SevenNet-l3i5 (machine-learned potential) gives B2 ScAg in Pm-3m a formation energy from the elements of -0.3 eV per atom. Experiment gives it a formation enthalpy of -52.5 kJ/mol, or -0.272 eV/atom.

r2SCAN meta-GGA predicts that CaPtGa in Pnma has a DOS within ~0.4 eV of EF of 0.512 states/eV per atom.

GGA-PBEsol predicts that perovskite SrTaNO₂ in I4/mcm (-2.4% isotropic strain within the (001) plane) has an electron effective mass of 0.32 mₑ.

DFT-LDA gives SnHgSeTe in Pm (remark: doubtful) a DOS within ~0.2 eV of EF of 0.369 states/eV per atom and a ⟨vF⟩ of 6.270 10⁵ m/s.

MACE-MPA-0 (machine-learned potential) predicts that Ca2Sn2Se3Te3 in Cm (remark: doubtful: it relaxed to a cell whose proportions differ from the given one's by over 8%) has a formation energy from the elements of -0.8 eV per atom.

r2SCAN meta-GGA predicts that Cd3BiNAs2 in P-6m2 (at 4.5 GPa) has a mean atomic volume of 25 Å³ per atom.

GGA-PBEsol gives Si₂GeSn in P3m1 (uniaxial strain ε = -0.75% along [11̄00]) a frequency of the lowest Γ-point optical mode (negative values denote imaginary frequencies) of 57.12 1/cm.

rVV10 predicts that TaW2MoS8 in Pmm2 has a DOS within ~0.4 eV of EF of 0.217 states/eV per atom.